{"formula": "HfNiSi", "sg": "Pnma", "xc": "DFT (PBEsol)", "bulk modulus [GPa]": 187}
{"formula": "antifluorite dipotassium telluride", "case": "uniaxially strained by +1.5% along [001]", "xc": "WC", "volume [Å³ per atom]": 45, "experiment": "unstrained K2Te (Fm-3m): volume 45.15 Å³/atom (diffraction)"}
{"formula": "Pb2SiGeC2", "sg": "P3m1", "xc": "hybrid DFT (HSE06)", "remark": "doubtful: the cell and its end members may not have kept one structure", "energy of mixing from Pb2SiGe3 and Pb2SiC3 in the P3m1 structure [meV/atom]": -56.98}
{"formula": "Sn₇Si", "sg": "R3m", "case": "-0.75% biaxial strain parallel to (11-20)", "xc": "PET-OMAD-S (machine-learned potential)", "remark": "without LO-TO splitting", "top optical phonon [cm⁻¹]": 313}
{"formula": "LaAu₂AgAl₂", "sg": "P-3m1", "xc": "DFT (PBEsol)", "resistivity at 300 K [μΩ cm]": 24}
{"formula": "VRh", "sg": "Cmmm", "case": "+4.5% biaxial strain in the (100) plane, other dimensions held", "xc": "DFT (r2SCAN)", "lowest optical phonon at the zone centre (negative if imaginary) [cm⁻¹]": 119.0}
{"formula": "BaTaNbO6", "sg": "Cm", "case": "+0.75% uniaxial strain along [001]", "xc": "DFT (r2SCAN)", "lowest optical phonon at the zone centre (negative if imaginary) [cm⁻¹]": 82.39, "mean electronic relative permittivity": 3.764, "long-wavelength refractive index (mean over directions)": 1.940}
{"formula": "CrRu₃", "sg": "Pm-3m", "xc": "GW (G0W0 from PBEsol)", "computed band gap [eV]": 0.0}
{"formula": "hafnium zirconate (HfZrO₄)", "sg": "P-4m2", "case": "pressurized to 2.5 GPa", "xc": "DFT (r2SCAN)", "change in volume [%]": -1.250}
{"formula": "Li₂CdSiS₂Te₂", "sg": "Fmm2", "xc": "DFT (PBEsol)", "shear modulus (Hill average) [GPa]": 14.18, "Young's modulus (Hill average) [GPa]": 37.35, "highest zone-centre vibration of the computed cell [cm⁻¹]": 458.0, "Poisson's ratio (Hill average)": 0.317, "longitudinal speed of sound in a polycrystal [km/s]": 3.633, "transverse speed of sound in a polycrystal [km/s]": 1.880}
{"formula": "WCoPt", "sg": "Imm2", "case": "uniaxially strained by -2% along [010]", "xc": "DFT (PBEsol)", "lowest optical phonon at the zone centre (negative if imaginary) [cm⁻¹]": 126.2}
{"formula": "InGaBSb₃", "sg": "Imm2", "xc": "DFT (PBEsol)", "energy of formation [eV per atom]": 0.2}
{"formula": "aluminium monotelluride (AlTe)", "sg": "Fm-3m", "case": "+1.5% axial strain along [001] at fixed cross-section", "xc": "MS-PBEl", "density of states within about 0.2 eV of the Fermi level [states/eV per atom]": 0.433, "mean Fermi velocity [10⁵ m/s]": 10.03, "energy relative to the unstrained cell [meV/atom]": 1.682, "uniaxial stress, positive in tension [GPa]": 1.507}
{"formula": "Ru₃PtNi₂", "sg": "P3m1", "xc": "DFT (PBEsol)", "lowest optical phonon at the zone centre (negative if imaginary) [cm⁻¹]": 64.19}
{"formula": "ScNi₃Al₄", "sg": "Im-3m", "xc": "DFT (r2SCAN)", "remark": "doubtful: it includes the strain energy of another functional's geometry", "energy of formation [eV per atom]": -0.3}
{"formula": "CsAg₂I₃", "sg": "Immm", "xc": "SevenNet-0+D3(BJ) (machine-learned potential)", "bulk modulus [GPa]": 21}
{"formula": "CaCrBr₅Cl", "sg": "P1", "xc": "DFT (r2SCAN)", "remark": "doubtful: the gap is so narrow that the bands may be crossed or inverted", "computed band gap [eV]": 0.1}
{"formula": "In₄NAs₂Sb", "sg": "I-4", "xc": "DFT (LDA)", "volume [Å³ per atom]": 25}
{"formula": "Al₂Rh", "sg": "Pmmm", "case": "with the lattice vectors of Al₂Cu", "xc": "rev-vdW-DF2", "computed band gap [eV]": 0.0}
{"formula": "Ga₂AlBSb₄", "sg": "P3m1", "xc": "SCAN", "density of states within about 0.2 eV of the Fermi level [states/eV per atom]": 0.039}
{"formula": "Ta₂MoN₃", "sg": "R32", "case": "+2% axial strain along [0001] at fixed cross-section", "xc": "DFT (r2SCAN)", "density of states within about 0.2 eV of the Fermi level [states/eV per atom]": 0.398, "energy relative to the unstrained cell [meV/atom]": 9.946, "uniaxial stress, positive in tension [GPa]": 14.90}
{"formula": "Ge4S3SeTe4", "sg": "P3m1", "xc": "hybrid DFT (HSE06)", "computed band gap [eV]": 0.0}
{"formula": "Cu2IrHg", "sg": "P4/mmm", "case": "on the lattice of Cu2IrZn", "xc": "DFT (r2SCAN)", "computed band gap [eV]": 0.0}
{"formula": "Ti₃S₃Se₂Te", "sg": "R3", "case": "uniaxially strained by +3.6% along [0001]", "xc": "DFT (LDA)", "density of states within about 0.2 eV of the Fermi level [states/eV per atom]": 0.354, "energy relative to the unstrained cell [meV/atom]": 3.236, "uniaxial stress, positive in tension [GPa]": 1.262}
{"formula": "Mo₃TeS₈", "sg": "R-3m", "xc": "vdW-DF-cx", "remark": "doubtful: it includes the strain energy of another functional's geometry", "energy of mixing from TeS2 and MoS2 in the R-3m structure [meV/atom]": 196.9}
{"formula": "MgAs₂S₆", "sg": "C2/m", "xc": "DFT (PBEsol)", "mean distance from the As site to its 5 nearest neighbours [Å]": 2.520}
{"formula": "Tl₂H₂I₃Br", "sg": "Fmm2", "case": "ε_biax = +1% in the (001) plane, all other strains zero", "xc": "DFT (PBEsol)", "energy relative to the unstrained cell [meV/atom]": 0.667, "mean in-plane stress, positive in tension [GPa]": 0.339}
{"formula": "SrTl₂Sb₂", "sg": "R-3m", "xc": "DFT (PBEsol)", "volume [Å³ per atom]": 35}
{"formula": "TiAg₂", "sg": "Cmcm", "xc": "OFR2", "remark": "not the ground state", "computed band gap [eV]": 0.0}
{"formula": "SiS2", "sg": "Pnnm", "xc": "DFT (PBEsol)", "volume [Å³ per atom]": 17, "experiment": "SiS2 (I-42d): volume 21.34 Å³/atom (diffraction)"}
{"formula": "CaLaPt₂Zn₂", "sg": "P-3m1", "xc": "PBEsol+U", "remark": "doubtful", "density of states within about 0.2 eV of the Fermi level [states/eV per atom]": 0.538}
{"formula": "Y₄InGa₃Se₂", "sg": "Pm", "xc": "DFT (r2SCAN)", "mean distance from Ga to its 3 nearest neighbours [Å]": 2.504, "mean distance from In to its 3 nearest neighbours [Å]": 2.581}